DFT results

At the OFR2 level, a neutral iridium vacancy (VIr) in SrCaIr2Si2 (strontium calcium iridium silicide) [P4mm] (relative to the pure elements, supercell of 24 atoms) (remark: doubtful: it includes the strain energy of another functional's geometry) shows an E_form of 2.31 eV. At the HSE level, a neutral Ba vacancy in Ba2Mg3AlGe4 [P-4m2] (30-atom cell) shows a D(E) averaged from about 0.4 eV below to about 0.4 eV above E_F of 0.157 states/eV per atom. According to HSE, Y5PtSe4 (yttrium platinum selenide) [I4/mmm] (remark: doubtful: it includes the strain energy of another functional's geometry) has an E_form of -1.86 eV atom⁻¹. According to GGA-PBEsol, SrMn2Ge2 (strontium manganese germanide) [Fmmm] (remark: doubtful: it relaxed to a cell whose proportions differ from the given one's by over 8%) has a longitudinal sound velocity v_l (polycrystalline) of 4.819 km s⁻¹, a S-wave velocity of the polycrystalline material of 2.917 km s⁻¹ and a Debye temperature (elastic) of 365.8 K. As measured, SrMn2Ge2 (I4/mmm) has a Debye temperature of 346 K (polycrystal, calorimetric, linear Cp/T vs T^2 fit below 4 K). According to GGA-PBEsol, Sc4HfZr3Ir4Co4 [P-43m] has a computed bandgap of 0.00 eV. At the r2SCAN+SOC level, Zr3AuC (zirconium gold carbide) [Cmcm] shows a D(E) averaged from about 0.4 eV below to about 0.4 eV above E_F of 0.597 states/eV per atom. According to r²SCAN, Be2Hg8Se6TeS3 [C2] has a BeHg4Se3Te2–BeHg4Se3S2 mixing energy (Imm2 endmembers as reference) of 5.882 meV per atom. At the HSE level, neutral antisite bromine on the yttrium sublattice (BrY) in a sheet of YBr3 (yttrium bromide) (32 atoms/cell) shows a computed largest E_g near the Fermi energy of 3.140 eV, a computed HOMO-LUMO gap of 0.713 eV, a M_tot per cell of 2 μB and a largest single-site spin moment (m_max) of 0.645 μB. At the r2SCAN+rVV10 level, neutral antisite tin on the platinum sublattice (SnPt) (8-fold site) in Pt-Ni-Sn compound Pt2Ni3Sn4 [P3m1] (relative to the pure elements, supercell of 36 atoms) shows an E_form of 1.85 eV. According to GGA-PBEsol, the Ti-Pd-Zn-Al compound TiPdZnAl [F-43m] has a D(E) averaged from about 0.2 eV below to about 0.2 eV above E_F of 0.529 states/eV per atom, an average Fermi velocity of 3.913 10⁵ m/s, a G_H of 40.53 GPa, an E_VRH of 111.3 GPa, an elastic stiffness constant C11 of 161.4 GPa and an elastic stiffness constant C12 of 138.9 GPa. At the PET-OMAD-S (machine-learned potential) level, aluminum at the germanium position (AlGe) in SnPtGe (tin platinum germanide) [F-43m] (site fraction 1/8) shows a substitutional energy of -0.79 eV. According to HSEsol, a film with its surfaces parallel to the (11-20) planes of Pd-Ag-Sn compound PdAgSn2 (≈10 Å thick, Sn → Sb substitution at the outermost Sn sites) has a D(E) averaged from about 0.2 eV below to about 0.2 eV above E_F of 0.281 states/eV per atom. According to HSE, the Ru-Zn-In compound Ru2Zn11In [P1] (two dopants in close proximity) (remark: doubtful: it includes the strain energy of another functional's geometry) has a pair interaction energy (negative = attractive) of 0.053 eV. According to MS-B86bl, Hf substituting for Sc (14-fold site) in Mg4Sc3Ag [P4/mmm] (1 in 12) has a D(E) averaged from about 0.4 eV below to about 0.4 eV above E_F of 0.761 states/eV per atom. According to HSE, the (11-20) surface plane of Ba-Ni-Cu compound BaNiCu2 [R3m] (thickness t = 6.3 Å) (remark: doubtful: it includes the strain energy of another functional's geometry) has a surface energy σ of 0.79 J/m^2. At the rVV10 level, a neutral Se vacancy in TaMo3S7Se [P3m1] (48-atom cell, from the pure elements) shows an E_form of 2.54 eV. According to GGA-PBEsol, Pb substituting for In (next to 12 Cu, 3 In and 1 Mg) in MgCu8In3 [P3m1] (1 in 9) has a substitutional energy of 0.69 eV. At the HSE level, Ba2MgF6 (barium magnesium fluoride) [I4/mmm] shows a computed bandgap of 9.07 eV. At the DFT-LDA level, the (10-10) surface plane of Ni-Ag-Bi compound NiAgBi2 [P-3m1] (thickness t = 11.1 Å) shows a surface energy σ of 0.90 J/m^2. According to SevenNet-l3i5+D3(BJ) (machine-learned potential), ordered Ba0.5Ca0.5F [R-3m] has an atomic volume of 25.2 Å^3/atom. According to r²SCAN, the (11-20) surface plane of Zr2TaC2N [P3m1] (thickness t = 4.8 Å) has a work function of 3.43 eV. At the r2SCAN+SOC level, the Y-Sc-Rh-Pt compound YScRhPt [P4mm] shows an atomic volume of 18.8 Å^3/atom. At the MACE-MPA-0 (machine-learned potential) level, titanium at the yttrium position (TiY) in La-Y-Ru-Zn compound LaYRu2Zn [Cm] (site fraction 1/6) shows a substitutional energy of 0.80 eV. According to r2SCAN+rVV10, In6ReSe7 (indium rhenium selenide) [P1] (dopants on mutually distant sites) has a minimum distance between the two rhenium atoms of 5.294 Å.